Formula  Symmetry  System  Method  Remark  Result  lab value
Mg2PCl  P-6m2  -  PBE+D4  doubtful  lowest zone-center optical phonon frequency (negative if imaginary) 145.4 1/cm  -
Mo3S5Se3Ta  Pm  -0.75% strain applied along the [001] axis  PBE+D3(BJ)  -  first-shell S bond distance (max.) 2.438 Å; mean ε_trans 0.038 %  -
O3PbSn  P4mm  -  GW (G0W0 from PBE)  -  calculated electronic band gap 2.28 eV  O3PbSn (Fd-3m): band gap = 2.8 eV (powder, UV-vis diffuse reflectance)
BiSSbTe2  R3m  -  DFT (PBEsol)  -  a-axis lattice constant 4.226 Å; lattice constant c 27.58 Å; mass density 7.218 g cm⁻³; nearest-neighbor distance averaged over all atoms 2.940 Å  -
BaGe2LaZn2  P-6m2  -  MACE-MPA-0 (machine-learned potential)  -  second-order elastic constant C44 26.92 GPa  -
GeSi4Sn5  Imm2  -  PET-OMat-S (machine-learned potential)  -  elastic-constant Debye temperature T_D 293.4 K  -
SeTe2Zn3  P3m1  -  Stillinger-Weber (force field)  -  V/N 26.4 Å³/atom  -
C6Mo2Ta3V  Pm  (100) plane strained biaxially by -4.5%  DFT (PBE)  -  a-axis lattice constant 5.637 Å; cell parameter along the b axis 2.968 Å; lattice constant c 7.245 Å; mass density 11.75 g cm⁻³; nearest-neighbor distance averaged over all atoms 2.108 Å; shortest C–neighbor distance in the first coordination shell 2.044 Å  -
spinel Co3O4  -  (111) plane strained biaxially by +1.6%  PW91  -  calculated electronic band gap 0.24 eV  -
Sc2SnTe4  R-3m  -  r2SCAN+rVV10  doubtful: it includes the strain energy of another functional's geometry  heat of formation -1.04 eV atom⁻¹  -
C8Si7Sn  P3m1  strained +2.25% in shear between [11-20] and [0001]  MACE-MPA-0 (machine-learned potential)  -  E_strain 2.021 meV per atom; shear stress 2.562 GPa  -
O2V  -  two-dimensional crystal  PW91  -  work function φ 6.92 eV  -
CoMnNi2  Pmmm  -2.4% strain applied along the [100] axis  DFT (PBEsol)  -  DOS near E_F (about ±0.4 eV) 1.294 states/eV per atom; maximum atom-resolved spin moment 2.756 Bohr magnetons; E_strain 6.002 meV per atom; uniaxial normal stress (compression negative) -7.667 GPa  -
ScInO3  C2/m  -  SevenNet-0+D3(BJ) (machine-learned potential)  -  V/N 12.8 Å³/atom  -
GeIrPd  P6_3/mmc  at 4 GPa  DFT (PBEsol)  -  ΔV/V_0 -1.608 %  -
AlAs3Ga2  P3m1  -  DFT-LDA  -  lowest zone-center optical phonon frequency (negative if imaginary) 55.46 1/cm  -
cubic GaN  -  (110) plane strained biaxially by +2.4%  Tersoff (force field)  without LO-TO splitting  highest optical phonon frequency at Γ 760 1/cm  unstrained GaN (F-43m): highest zone-centre phonon = 552 cm⁻¹
C2SiSn  P-4m2  (001) plane strained biaxially by +2.4%  DFT (PBE)  -  ε_s 13.0  -
Al3Co4Fe  P4/mmm  P4/mmm ordering, 33% unlike pairs  SevenNet-0 (machine-learned potential)  -  V/N 11.7 Å³/atom  -
WO3  P4/nmm  -  MACE-MPA-0 (machine-learned potential)  -  G_H 94.65 GPa; E_Hill 240.3 GPa; second-order elastic constant C11 329.5 GPa; second-order elastic constant C12 199.3 GPa; second-order elastic constant C13 83.91 GPa; second-order elastic constant C33 235.6 GPa  -
ScInGaN3  Imm2  -2.4% biaxial strain in the (001) plane  optB88-vdW  -  V/N 14.0 Å³/atom  -
15R-CSi  R3m  (0001) plane strained biaxially by +1%  r2SCAN meta-GGA  -  average electron effective mass 0.35 m₀  unstrained CSi (15R, R3m): electron mass = 1 m_e
CTi2O6  C2  -  MACE-MPA-0+D3(BJ) (machine-learned potential)  -  V/N 13.4 Å³/atom  -
Pt4GeSi3  Pm  -1.2% uniaxial strain along [100]  PET-OMat-S (machine-learned potential)  -  E_strain 0.737 meV per atom; uniaxial normal stress (compression negative) -1.264 GPa  -
AgCrMn3O8  C2/m  -  DFT (PBE)  -  m_h* (harmonic average over directions) 2.377 m₀; maximum atom-resolved spin moment 2.921 Bohr magnetons  -
BiNbO6Pb2  Pmm2  -  HSE06@PBE  -  calculated electronic band gap 2.40 eV  -
Al2FeO4  Fd-3m  +1% strain applied along the [110] axis  MACE-MPA-0 (machine-learned potential)  -  E_strain 0.590 meV per atom; uniaxial normal stress (compression negative) 1.901 GPa  -
AgAl  R-3m  starting from the CuPt-type structure  DFT-LDA  -  DOS near E_F (about ±0.2 eV) 0.350 states/eV per atom  -
C4VZr3  Pm-3m  (110) plane strained biaxially by -2%  WC  -  DOS near E_F (about ±0.2 eV) 0.343 states/eV per atom  -
CaCdSnH2  P3m1  on the lattice of SrCdSnH2  DFT (PBEsol)  -  nearest-neighbor distance averaged over all atoms 2.035 Å; mean Ca-site bond distance (CN = 6) 2.754 Å  -
N4Si3  P6_3/m  optimized at 15 GPa from an initial P63/m cell  DFT (PBEsol)  -  calculated electronic band gap 4.34 eV  N4Si3 (amorphous) at ambient pressure: band gap = 5.0 eV (stoichiometric)
Cr2N7VZr4  C2/m  same cell size and shape as Nb4VCr2N7  r2SCAN meta-GGA  -  magnetic moment per atom 0.51 μ_B/atom  -